First-principles data

crystal, symmetry, system, functional, remark, result, observed
SiSn, "I-4, no. 82", (001)-plane biaxial strain: -1.6%, evGW@r²SCAN, -, computed bandgap 0.8 eV, -
tetragonal TaRu, -, -, WC, -, atomic volume 16 Å³ per atom, volume = 15.96 Å³/atom (diffraction)
Sc3S4, "Cmmm, no. 65", -, DFT (PBEsol), -, atomic volume 19 Å³ per atom, -
K4NiO4, "C2/m, no. 12", FM spin arrangement, rev-vdW-DF2, -, magnetization M 0.2 μB/atom, -
TaCo2B4, "Immm, no. 71", -, SevenNet-0 (machine-learned potential), -, atomic volume 9 Å³ per atom, -
Nb8Au, I4/mmm, -2% biaxial strain in the (001) plane, r²SCAN+SOC, -, density of electronic states g(E) within roughly 0.2 eV on either side of the Fermi level 0.841 states/eV per atom, -
VPd2Au, "Cmcm, no. 63", -, SevenNet-0 (machine-learned potential), not the ground state, Debye temperature from elastic constants 251.5 K, -
LaRuSi2, "Cmcm, no. 63", -, DFT (r2SCAN), -, density of electronic states g(E) within roughly 0.2 eV on either side of the Fermi level 0.679 states/eV per atom, -
Pt3O8, "R-3, no. 148", (0001)-plane biaxial strain: -1%, DFT (LDA), -, computed bandgap 0.0 eV, -
Y4Hf3Zr3O18, Cm, at 7.5 GPa, hybrid DFT (HSE06), -, computed smallest valence-to-conduction band gap at the same k-point 4.515 eV; hole effective mass (harmonic mean over directions) 1.263 mₑ, -
AlB5N5As, "P-6m2, no. 187", -, r²SCAN+D3(BJ), -, atomic volume 11 Å³ per atom, -
Ni2SiO4, Fd-3m, -1.5% uniaxial strain along [111], hybrid DFT (HSE06), -, atomic volume 9 Å³ per atom, "unstrained Ni2SiO4 (Fd-3m): volume = 9.30 Å³/atom (293 K, diffraction)"
Al7PAs6, "R3m, no. 160", (0001)-plane biaxial strain: +2%, DFT (r2SCAN), -, hole effective mass (harmonic mean over directions) 0.288 mₑ; E(ε) − E(0) 9.220 meV atom⁻¹; half-trace of the in-plane stress tensor (compression negative) 3.258 GPa, -
Bi2Si2O7, C2/m, +1% biaxial strain in the (001) plane, GW (G0W0 from HSE06), -, computed smallest valence-to-conduction band gap at the same k-point 4.122 eV, -
FeNiSb, P-62m, -, hybrid DFT (HSE06), not the ground state, magnetization M 1.0 μB/atom, "FeNiSb (C1_b half-Heusler, F-43m): saturation moment per atom = 0.787 μB"
Ca9Te2SeC9, "P-62m, no. 189", -, hybrid DFT (HSE06), -, computed bandgap 1.7 eV, -